DFT results

Within GGA-PBE, SiGe in P6₃/mmc, hexagonal is found to have a density of states within about 0.2 eV of the Fermi level of 0.371 states/eV per atom, a mean Fermi velocity of 11.13 10⁵ m/s, a shear modulus (Hill average) of 26.58 GPa, a Young's modulus (Hill average) of 70.94 GPa, an energy relative to the Imm2 structure of 332.2 meV/atom and a Poisson's ratio (Hill average) of 0.335.
L21 VCo₂Al was studied in r2SCAN meta-GGA, where its density of states within about 0.2 eV of the Fermi level equals 0.309 states/eV per atom, its mean Fermi velocity equals 3.203 10⁵ m/s, its spin polarisation near the Fermi level equals 98.26 % and its largest spin moment on one atom equals 1.123 μB. Measurements on it find an ordered moment of 0.92 μB (for Co).
Within GGA-PBEsol, BaSrNb₂O₆ in P4/mmm, tetragonal (+4.5% shear strain between [110] and [001]) is found to have a density of states within about 0.2 eV of the Fermi level of 0.249 states/eV per atom, an energy relative to the unstrained cell of 6.061 meV/atom and a shear stress of 3.241 GPa.
Within GGA-PBEsol, beta-WP₂ (+1.2% shear strain between [010] and [001]) is found to have a density of states within about 0.2 eV of the Fermi level of 0.181 states/eV per atom, an energy relative to the unstrained cell of 1.066 meV/atom and a shear stress of 1.962 GPa.
LuIn₂Ga in P4/mmm, tetragonal was studied in RPBE, where its density of states within about 0.2 eV of the Fermi level equals 0.402 states/eV per atom and its mean Fermi velocity equals 7.694 10⁵ m/s.
Within r2SCAN meta-GGA, YTl₃ in Pm3̄m, cubic (on the lattice of YIn3) is found to have a density of states within about 0.2 eV of the Fermi level of 0.417 states/eV per atom.
Within r2SCAN meta-GGA, Hf₃Cu₄Ge₂ in P6̄2m, hexagonal is found to have a density of states within about 0.2 eV of the Fermi level of 0.303 states/eV per atom.
TiMoN₂ in P3̄m1, trigonal was studied in r2SCAN meta-GGA (remark: doubtful), where its density of states within about 0.2 eV of the Fermi level equals 0.297 states/eV per atom.
Within GGA-PBEsol, ScAlTe2H2 in Pmm2 (at 12 GPa) is found to have a density of states within about 0.2 eV of the Fermi level of 0.180 states/eV per atom.
NbSi2C3 in I-4m2 was studied in r2SCAN meta-GGA, where its density of states within about 0.2 eV of the Fermi level equals 0.445 states/eV per atom.
Within SCAN, face-centered cubic Rh is found to have a density of states within about 0.2 eV of the Fermi level of 1.213 states/eV per atom and a mean Fermi velocity of 6.441 10⁵ m/s.
Within DFT-LDA, BiI in P63/mmc is found to have a density of states within about 0.2 eV of the Fermi level of 1.014 states/eV per atom, a mean Fermi velocity of 5.135 10⁵ m/s and an energy relative to the C2/m structure of 709.9 meV/atom.
Within SCAN, SnGe₃ in P6₃mc, hexagonal is found to have a density of states within about 0.2 eV of the Fermi level of 0.042 states/eV per atom.
NbMoGe₂Si₂ in F222, orthorhombic (-2.25% uniaxial strain along [100], other dimensions held) was studied in r2SCAN meta-GGA, where its density of states within about 0.2 eV of the Fermi level equals 0.406 states/eV per atom, its energy relative to the unstrained cell equals 9.319 meV/atom and its uniaxial stress, positive in tension equals -9.001 GPa.
Sr₂CoTeO₆ in I4/m, tetragonal was studied in GGA-PBEsol, where its density of states within about 0.2 eV of the Fermi level equals 0.581 states/eV per atom, its spin polarisation near the Fermi level equals -99.81 % and its largest spin moment on one atom equals 2.411 μB. In the lab, Sr2CoTeO6 (P21/c) shows an ordered moment of 2.25 μB (for Co, 4 K, neutron powder diffraction).
TaVMoSi6 in P2 (at 3 GPa) was studied in GGA-PBE, where its density of states within about 0.2 eV of the Fermi level equals 0.403 states/eV per atom.
Within SCAN, TiMoSi₄ in Amm2, orthorhombic (+2.4% biaxial strain in the (100) plane) is found to have a density of states within about 0.2 eV of the Fermi level of 0.531 states/eV per atom.
SrCaCu₂O₄ in I4/mmm, tetragonal (+1% biaxial strain in the (001) plane) was studied in PW91, where its density of states within about 0.2 eV of the Fermi level equals 0.198 states/eV per atom, its energy relative to the unstrained cell equals 2.732 meV/atom and its mean in-plane stress, positive in tension equals 3.585 GPa.
Within GGA-PBE, V2Ti2CN in Pm is found to have a density of states within about 0.2 eV of the Fermi level of 0.589 states/eV per atom.
ZrGa₃ in I4/mmm, tetragonal was studied in DFT-LDA, where its density of states within about 0.2 eV of the Fermi level equals 0.293 states/eV per atom and its mean Fermi velocity equals 7.151 10⁵ m/s.
Within BLYP, ZrMoS₄ in P6̄m2, hexagonal (on the lattice of TiMoS4) (remark: doubtful) is found to have a density of states within about 0.2 eV of the Fermi level of 0.151 states/eV per atom.
Within PBEsol+SOC, ZrN in P63/mmc (-1% uniaxial strain along [0001]) is found to have a density of states within about 0.2 eV of the Fermi level of 0.353 states/eV per atom and a mean Fermi velocity of 4.646 10⁵ m/s.
Within AM05, a freestanding sheet of CoCrS₂Br₂ is found to have a density of states within about 0.2 eV of the Fermi level of 0.252 states/eV per atom, a spin polarisation near the Fermi level of 22.71 % and a largest spin moment on one atom of 2.714 μB.
Within DFT-LDA, TaOs₂Al in Fm3̄m, cubic (on the lattice of VOs2Al) is found to have a density of states within about 0.2 eV of the Fermi level of 0.075 states/eV per atom.
Within r2SCAN meta-GGA, simple cubic Sb (at 0.5 GPa) is found to have a density of states within about 0.2 eV of the Fermi level of 0.453 states/eV per atom and a mean Fermi velocity of 16.65 10⁵ m/s.
SrMn₂O₃ in Cmmm, orthorhombic was studied in revPBE, where its density of states within about 0.2 eV of the Fermi level equals 0.366 states/eV per atom, its spin polarisation near the Fermi level equals -34.52 % and its largest spin moment on one atom equals 2.855 μB.
InAlNSb in R3m, rhombohedral (-2% biaxial strain in the (0001) plane) was studied in DFT-LDA, where its density of states within about 0.2 eV of the Fermi level equals 0.295 states/eV per atom and its mean in-plane stress, positive in tension equals -2.308 GPa.
Within GGA-PBE, PdNi₃GeSi₃ in Pm, monoclinic (-2.25% biaxial strain in the (100) plane) is found to have a density of states within about 0.2 eV of the Fermi level of 0.291 states/eV per atom, an energy relative to the unstrained cell of 8.951 meV/atom and a mean in-plane stress, positive in tension of -4.380 GPa.
Within DFT-LDA, Mn₆MgInC₂ in Fm3̄m, cubic (no spin) is found to have a density of states within about 0.2 eV of the Fermi level of 1.927 states/eV per atom.
CoFe in P-6m2 (-1.5% biaxial strain in the (0001) plane) was studied in r2SCAN meta-GGA, where its density of states within about 0.2 eV of the Fermi level equals 0.928 states/eV per atom, its mean Fermi velocity equals 3.416 10⁵ m/s, its spin polarisation near the Fermi level equals -72.53 %, its largest spin moment on one atom equals 2.766 μB, its energy relative to the unstrained cell equals 7.970 meV/atom and its mean in-plane stress, positive in tension equals -7.697 GPa. As measured, unstrained CoFe (CuZn type, Pm-3m) has an ordered moment of 3 μB (for Fe, ordered state).
MoWN2 in P4/mmm was studied in r2SCAN meta-GGA, where its density of states within about 0.2 eV of the Fermi level equals 0.652 states/eV per atom and its mean Fermi velocity equals 5.739 10⁵ m/s.
Mn₄GaAlC₂ in P6̄m2, hexagonal was studied in GGA-PBEsol, where its density of states within about 0.2 eV of the Fermi level equals 0.621 states/eV per atom, its spin polarisation near the Fermi level equals -19.74 % and its largest spin moment on one atom equals 1.680 μB.